DFT results

crystal & space group & case & theory & remark & result & measured \\
\hline
tetragonal SiS$_{2}$ & I$\bar{4}$2d, no. 122 & - & rev-vdW-DF2 & - & hole mass (harmonic mean over directions) 1.042 m_e & - \\
Pb$_{2}$LaTaO$_{6}$ & C2/m, no. 12 & - & DFT-PBE & - & hole mass (harmonic mean over directions) 0.901 m_e & - \\
MgZn$_{2}$Se$_{3}$ & Imm2, no. 44 & [001] axis strained uniaxially by +4.5% & DFT-PBEsol & - & hole mass (harmonic mean over directions) 0.293 m_e; energy relative to the unstrained cell 6.157 meV/atom; uniaxial stress, positive in tension 2.011 GPa & - \\
CrBr$_{3}$ & R$\bar{3}$, no. 148 & -1.5% isotropic strain within the (0001) plane & rev-vdW-DF2 & - & hole mass (harmonic mean over directions) 2.838 m_e; largest spin moment on one atom 2.893 μB; energy relative to the unstrained cell 2.966 meV/atom; mean in-plane stress, positive in tension -1.168 GPa & CrBr3 (R-3): ordered moment = 2.74 μB (for Cr, extrapolated to 0 K, by neutron diffraction, on a powder) \\
Mg$_{2}$SSe & R3m, no. 160 & - & DFT-PBEsol & - & hole mass (harmonic mean over directions) 0.565 m_e & - \\
CsInO$_{2}$ & P6$_{3}$/mmc, no. 194 & - & WC & - & hole mass (harmonic mean over directions) 0.840 m_e & - \\
Rb$_{4}$GaVF$_{12}$ & P$\bar{3}$m1, no. 164 & uniaxial ε_[0001] = +3%, ε$_{⊥}$ = 0 & r²SCAN+D3(BJ) & doubtful & hole mass (harmonic mean over directions) 6.459 m_e & - \\
Li$_{3}$P & P6/mmm, no. 191 & - & DFT (LDA) & - & hole mass (harmonic mean over directions) 0.669 m_e & - \\
β-Si$_{3}$N$_{4}$ & - & [1$\bar{1}$00] axis strained uniaxially by +3.6% & DFT-PBEsol & - & hole mass (harmonic mean over directions) 1.019 m_e; energy relative to the unstrained cell 13.12 meV/atom; uniaxial stress, positive in tension 11.31 GPa & - \\
Cd$_{3}$Be$_{3}$S$_{5}$Se & P3m1, no. 156 & [0001] axis strained uniaxially by +2% & DFT (LDA) & - & hole mass (harmonic mean over directions) 0.500 m_e & - \\
SrAl$_{2}$Se$_{4}$ & Cccm, no. 66 & - & PBEsol+D3(BJ) & doubtful & hole mass (harmonic mean over directions) 0.703 m_e & - \\
Mg$_{3}$SnO$_{4}$ & Cm, no. 8 & - & DFT-PBEsol & doubtful & hole mass (harmonic mean over directions) 5.396 m_e & - \\
Na$_{2}$WO$_{4}$ & Fd$\bar{3}$m, no. 227 & (001) in-plane biaxial strain of +2.4%, no out-of-plane cell relaxation & DFT-PBEsol & - & hole mass (harmonic mean over directions) 4.088 m_e; energy relative to the unstrained cell 6.099 meV/atom; mean in-plane stress, positive in tension 2.745 GPa & - \\
HfGeSi4N8 & Pm & +2.4% biaxial strain in the (001) plane, other dimensions held & GFN1-xTB (tight binding) & doubtful & hole mass (harmonic mean over directions) 2.486 m_e & - \\
ZrTi$_{3}$N$_{4}$Cl$_{4}$ & Cmm2, no. 35 & - & DFT-r2SCAN & - & hole mass (harmonic mean over directions) 0.428 m_e & - \\
CsPbClI2 & Pmmm & - & DFT-PBEsol & - & hole mass (harmonic mean over directions) 0.440 m_e & - \\
8H-ZnS & - & 8 GPa & DFT-PBEsol & - & hole mass (harmonic mean over directions) 0.404 m_e & ZnS (phase not stated) at ambient pressure: hole mass = 0.59 m_e \\
Sn$_{4}$Se$_{5}$S$_{3}$ & Cm, no. 8 & - & LAK & doubtful & hole mass (harmonic mean over directions) 0.709 m_e & - \\
Cs$_{3}$BiSbI$_{9}$ & P3m1, no. 156 & - & DFT-PBEsol & - & hole mass (harmonic mean over directions) 1.112 m_e & - \\
YAl$_{5}$N$_{6}$ & P$\bar{3}$m1, no. 164 & in the YGa$_{5}$N$_{6}$ lattice & DFT-r2SCAN & - & hole mass (harmonic mean over directions) 0.477 m_e & - \\
SiO2 & P6222 & +2% uniaxial strain along [0001] & PBE+D3(BJ) & doubtful & hole mass (harmonic mean over directions) 2.535 m_e & - \\
MoS$_{2}$ & - & atomically thin sheet, -1.5% uniaxial strain along the shortest lattice vector & DFT-PBEsol & - & hole mass (harmonic mean over directions) 0.563 m_e; energy relative to the unstrained cell 2.869 meV/atom; uniaxial stress, positive in tension -2.187 N/m & - \\
orthorhombic ZnSiN2 & Pna21 & - & DFT-PBE & - & hole mass (harmonic mean over directions) 1.183 m_e & - \\
HfZrO4 & Pmmn & -1% biaxial strain in the (001) plane & revTPSS & doubtful & hole mass (harmonic mean over directions) 1.158 m_e & - \\